Simulation summary

Formula; Symmetry; System; expt.; Functional; Remark; Result
Na3AgIn2; Fd-3m; -; -; r²SCAN; -; magnetic moment per atom 0.00 Bohr magnetons per atom
MgIn2GeN4; Pmn2_1; -; -; HSE; -; calculated band gap 2.22 eV
CaLaNi; Cmcm; -; -; r²SCAN; -; enthalpy of formation -0.17 eV/atom
(01-12) Si19Te8 surface; R3c; -; -; r²SCAN; -; surface energy σ 0.68 J/m²
La6Rh3Ir; P2_1/m; -; -; r2SCAN+rVV10; -; "ρ 7.97 g/cc; ΔE vs. competing phases 46 meV per atom; cohesive energy per atom 5.69 eV/atom; density of states at the Fermi energy 0.59 per eV per atom"
Ca3SbAs; Pmmn; -; -; r2SCAN+rVV10; -; atomic volume 29.6 Å³/atom
AgZn2AlTe4; I-42m; -; -; HSE; -; calculated band gap 2.01 eV
BeZnGe2As4; I-42m; (102) surface; -; r²SCAN; on (102), nearest to As and Ge; "dissociative adsorption barrier of gas-phase H2 (r2SCAN) 0.365 eV; transition-state energy ETS for dissociative adsorption of H2 (r²SCAN) 0.36 eV"
(0001) Hf3NbMn8 surface; P3m1; -; -; r²SCAN; -; surface energy σ 2.46 J/m²
(112) TaSi surface; Cmcm; -; -; r²SCAN; -; surface energy σ 1.54 J/m²
(100) Au2GeTe2S surface; Cmc2_1; -; -; r2SCAN+rVV10; -; ionization potential (IP) 4.66 eV
(10-14) calcite-type VBO3 surface; -; -; -; r2SCAN+U; -; "H2O adsorption energy at a metal or metalloid cation site -1.27 eV; CO adsorption energy at a metal or metalloid cation site -0.78 eV; adsorption energy difference (CO minus H2O) at a metal or metalloid cation site 0.49 eV"
(0001) Sc2Ni3Si surface; P6_3/mmc; -; -; RPBE; -; energy of adsorption of CO (GGA-RPBE) -1.27 eV
Y2ZrO5; P21/c; -; -; an estimate of Ce³⁺'s light (PBEsol ΔSCF and a learned potential's force constants, scaled to measurement); -; estimated photon energy of 5d → 4f emission from trivalent cerium 2.66 eV
Sc2GeSe; I4_1/amd; elements: metals; -; r²SCAN; another defect is cheaper; lowest formation energy of an AB + BA antisite defect pair 7.93 eV
HfTa5Nb6; Immm; -; -; r²SCAN; -; magnetic moment per atom 0.00 Bohr magnetons per atom
Mg3SeS2; Cc; -; -; a hybrid's calculation of manganese's light (HSE06 ΔSCF on r2SCAN+U's structure, scaled to measurement); -; Mn²⁺ photoluminescence (PL) energy 2.215 eV
(010) MnGa7Si8O28 surface; P1; -; -; r²SCAN; -; surface energy σ 1.12 J/m²
Nb3Te; Pm-3n; -; -; DFT-LDA; -; atomic volume 17.5 Å³/atom
BiAl16Sb15O48; R3; -; -; HSE; -; calculated band gap with SOC 3.76 eV
CaPd3Au2; P6/mmm; -; -; r²SCAN; −0.72 eV and −1.29 eV on other faces; r²SCAN adsorption energy of OH -1.03 eV
Li2CuCo2O6; C2/m; -; -; r2SCAN+U; -; "maximum on-site magnetic moment 1.09 Bohr magnetons; Js 0.00 T; ferromagnetic stabilization energy relative to the lowest competing magnetic order -8 meV per magnetic atom"
zinc-blende CdTe; F-43m; -; bulk modulus = 42.4 GPa (zincblende), shear modulus = 14.2 GPa, Young's modulus = 37 GPa (zincblende); HSE; -; "HSE06 bulk modulus 39 GPa; shear modulus (HSE06) 15 GPa; Young's modulus E from the HSE06 hybrid functional 40 GPa"
(010) NaInS2 surface; Pna2_1; -; -; r²SCAN; -; surface energy σ 0.48 J/m²